Simulation summary

Task: estimate the GGA-PBE result for K3Cd2Cl7 [I4/mmm] (-1.5% biaxial strain in the (100) plane).
Answer: lattice constant c 25.57 Å, density 2.764 g/cm³, mean distance to the nearest neighbour 2.754 Å, shortest distance from Cd to its first shell of neighbours 2.542 Å, longest distance from Cd to its first shell of neighbours 2.670 Å and strain normal to the (100) plane 0.969 %

Experimentally, unstrained AlN (P63mc) has a volume of 10.43 Å³/atom (diffraction).
Task: estimate the PW91 result for zinc-blende AlN (+1% biaxial strain in the (111) plane).
Answer: volume 10.8 Å³ per atom